trigonal BaSi2 by DFT-PBE (remark: without LO-TO splitting) => highest Γ-point phonon frequency 390 1/cm [experiment: BaSi2 (orthorhombic, Pnma): highest zone-centre phonon 486 cm⁻¹ (film, Raman microscopy)]
GeSSe, ultrathin sheet by DFT-PBE (remark: without LO-TO splitting) => highest Γ-point phonon frequency 361 1/cm
α-CdIn2Se4, [110], [001] shear strain component = +4.5% by PET-OMAD-S+D3(BJ) (machine-learned potential) => strain energy 3.969 meV atom⁻¹, shear stress σs 1.041 GPa
rhombohedral ordered Ga0.5Al0.5As (R3m), -0.8% isotropic strain within the (0001) plane by DFT-PBEsol => lattice strain perpendicular to the (0001) planes 0.408 %
anatase HfO2 (I41/amd) by vdW-DF-C09 => theoretical smallest valence-to-conduction band gap at the same k-point 4.606 eV [experiment: HfO2 (phase not stated): smallest direct gap 5.9 eV]
monoclinic Ge3SSeTe (Cm) by LAK => theoretical smallest valence-to-conduction band gap at the same k-point 0.176 eV
SrCaF4 (P4/mmm) by DFT-PBEsol => theoretical smallest valence-to-conduction band gap at the same k-point 6.908 eV
tetragonal BaPbHf2O6 (P4/mmm), at p = 2.5 GPa by r2SCAN+rVV10 (remark: doubtful) => harmonic average of the effective mass of holes over crystal directions 1.575 m_0
rhombohedral BaSnCl4 (R-3m) by rev-vdW-DF2 => theoretical smallest valence-to-conduction band gap at the same k-point 3.803 eV
ZrRuN2 (R-3m) by SevenNet-0+D3(BJ) (machine-learned potential) (remark: without LO-TO splitting) => highest Γ-point phonon frequency 381 1/cm
orthorhombic Cr3Fe3Ga2 (Amm2) by SevenNet-l3i5 (machine-learned potential) (remark: doubtful: it relaxed to a cell whose proportions differ from the given one's by over 8%) => lowest zone-center optical phonon frequency (negative if imaginary) 68.37 1/cm
L10 NiFe (P4/mmm), -1% isotropic strain within the (001) plane by EAM (force field) (remark: without LO-TO splitting) => highest Γ-point phonon frequency 297 1/cm